Computed values

Within LDA, orthorhombic ordered Mg₀.₇₅Zn₀.₂₅Te₀.₈₇₅Se₀.₁₂₅ (No. 44) (-2.25% biaxial strain in the (001) plane, other dimensions held) is found to have an electron effective mass m* of 0.29 m_e.

tetragonal ordered Ge₀.₅Sn₀.₅O (No. 99) was studied in rVV10, where its electron effective mass m* equals 0.31 m_e.

Within GFN1-xTB (tight binding), monoclinic PbSi₃C₄ (No. 8) is found to have a lowest optical phonon frequency at Γ (imaginary shown as negative) of 117.1 cm^-1.

NaAlTe2 (I4/mcm) (+4.5% uniaxial strain along [100], other dimensions held) was studied in PBE, where its direction-averaged hole mass mh (harmonic mean) equals 0.822 m_e, its total energy per atom referenced to zero strain equals 3.897 meV atom⁻¹ and its uniaxial stress (+ tensile, − compressive) equals 0.840 GPa.

Within PBEsol, monoclinic TaSi₃C₄ (No. 6) is found to have a formation energy of 0.62 eV/atom.

Co3Cu2 (C2/m) (+1.6% biaxial strain in the (100) plane) was studied in PBEsol, where its a-axis lattice constant equals 7.901 Å, its lattice parameter b equals 3.553 Å, its c-axis lattice parameter equals 5.650 Å, its mass density equals 9.183 g cm⁻³, its mean nearest-neighbour (NN) spacing equals 2.437 Å and its distance from cobalt to the closest atom in its first coordination shell equals 2.402 Å.

Within MACE-MPA-0 (machine-learned potential), orthorhombic ZrP₂ (No. 62) (+3% uniaxial strain along [010]) is found to have a total energy per atom referenced to zero strain of 9.033 meV atom⁻¹ and a uniaxial stress (+ tensile, − compressive) of 5.875 GPa.

Within SevenNet-l3i5 (machine-learned potential), tetragonal LaBiAl₂O₆ (No. 123) is found to have a lowest optical phonon frequency at Γ (imaginary shown as negative) of -128.8 cm^-1.

Within PBE, BaH2 (P42/mnm) is found to have a formation energy of -0.36 eV/atom. In experiments on BaH2 (Pnma), the formation enthalpy is -179 kJ/mol, or -0.617 eV per atom (at 298 K, by solution calorimetry).

Within rev-vdW-DF2, trigonal Pb₂Bi₂Se₅ (No. 164) (+2% biaxial strain in the (0001) plane) is found to have a total energy per atom referenced to zero strain of 4.946 meV atom⁻¹ and an average in-plane stress (tensile positive) of 1.442 GPa.

rhombohedral SnSb₂Se₂Te₂ (No. 166) (-1.6% biaxial strain in the (0001) plane) was studied in PET-OMat-S (machine-learned potential), where its total energy per atom referenced to zero strain equals 3.444 meV atom⁻¹ and its average in-plane stress (tensile positive) equals -1.154 GPa.

Na2TaO3 (C2/m) was studied in r²SCAN, where its V/N equals 11.6 Å³ per atom.

Sn2GeSeTe2 (P-3m1) (+1.6% biaxial strain in the (0001) plane) was studied in PBE, where its V/N equals 30.1 Å³ per atom.

orthorhombic YIn₂N₃ (No. 71) was studied in PBE, where its V/N equals 13.6 Å³ per atom.

Within LDA, hexagonal BaTl₂ (No. 194) (+1% biaxial strain in the (0001) plane) (remark: doubtful) is found to have a density of states within about 0.2 eV of the Fermi energy of 0.159 states/eV per atom.

Within PBE, monoclinic Hf₂Ti₂VSi₃ (No. 6) (-0.75% biaxial strain in the (010) plane) is found to have a net magnetic moment μ of 0.08 μ_B/atom.

A sheet of WSSe (-1.6% biaxial strain in its plane) was studied in r²SCAN, where its mean nearest-neighbour (NN) spacing equals 2.444 Å, its thickness between the outermost atoms equals 3.260 Å, its distance from tungsten to the closest atom in its first coordination shell equals 2.406 Å and its d_max from W to its first coordination shell equals 2.520 Å.

tetragonal SnTi₃Se₈ (No. 81) (on the lattice of SnGe3Se8) was studied in LDA (remark: doubtful: it relaxed to a cell whose proportions differ from the given one's by over 8%), where its theoretical minimum direct band gap equals 0.856 eV.

Within PBEsol, Hf3Zr2N5 (Immm) (-1.5% uniaxial strain along [010]) is found to have a V/N of 11.4 Å³ per atom.

monoclinic ordered Ga₀.₅In₁.₅O₃ (No. 8) (+2.4% biaxial strain in the (001) plane) was studied in PET-OMAD-S (machine-learned potential), where its total energy per atom referenced to zero strain equals 5.502 meV atom⁻¹ and its average in-plane stress (tensile positive) equals 2.683 GPa.

Within BLYP, Ba2LaAg3O7 (Pmmm) is found to have a density of states within about 0.4 eV of the Fermi energy of 0.249 states/eV per atom.

orthorhombic ordered AgCoAl₀.₅Ga₀.₅O₃ (No. 25) (+2.4% biaxial strain in the (001) plane) was studied in CHGNet 0.3.0 (machine-learned potential) (remark: not the ground state; doubtful: it relaxed to a cell whose proportions differ from the given one's by over 8%), where its V/N equals 12.4 Å³ per atom.

monoclinic Sc₂S₃ (No. 12) (-1% uniaxial strain along [010]) was studied in SevenNet-0+D3(BJ) (machine-learned potential), where its V/N equals 20.3 Å³ per atom.

Within r²SCAN, monoclinic ordered Ge₁.₅Si₁.₅N₄ (No. 9) (-0.75% biaxial strain in the (001) plane) is found to have a theoretical energy band gap of 3.74 eV.

monoclinic ordered Mg₀.₄Zn₀.₆O (No. 8) was studied in rigid-ion Morse (force field) (remark: without LO-TO splitting), where its highest Γ-point phonon frequency equals 656 cm^-1.

Within r²SCAN, LiAg (Pm-3m) (on the lattice of ScAg) is found to have a density of states within about 0.2 eV of the Fermi energy of 0.294 states/eV per atom and a mean Fermi speed of 9.322 10⁵ m/s.

Within LDA, Cs2LiYF6 (Fm-3m) is found to have a mass density of 5.063 g cm⁻³, a mean nearest-neighbour (NN) spacing of 2.301 Å, an a-axis lattice constant of 8.545 Å and a Li-site bond length averaged over the 6 nearest neighbours of 2.116 Å.

Within PBEsol, monoclinic Ge₁₁Si₃ (No. 8) (remark: doubtful) is found to have an electron effective mass m* of 0.13 m_e.

Within LDA, a free-standing 2D crystal of ScSbSeTe₂ (+1% biaxial strain in its plane) is found to have a total energy per atom referenced to zero strain of 1.648 meV atom⁻¹ and an average in-plane stress σ2D (+ tensile, − compressive) of 0.909 N/m.

Cd3MnS4 (Pmm2) was studied in r²SCAN, where its mass density equals 4.431 g cm⁻³, its mean nearest-neighbour (NN) spacing equals 2.480 Å, its a-axis lattice constant equals 4.098 Å, its lattice parameter b equals 8.216 Å, its c-axis lattice parameter equals 5.792 Å and its S-site bond length averaged over the 4 nearest neighbours equals 2.513 Å.

Within PET-OMat-S (machine-learned potential), tetragonal HfZn₂Ge (No. 123) is found to have a lowest optical phonon frequency at Γ (imaginary shown as negative) of 84.99 cm^-1.

monoclinic CsLuC₂O₆ (No. 15) (-1% uniaxial strain along [100]) was studied in PET-OMat-S (machine-learned potential), where its V/N equals 15.8 Å³ per atom.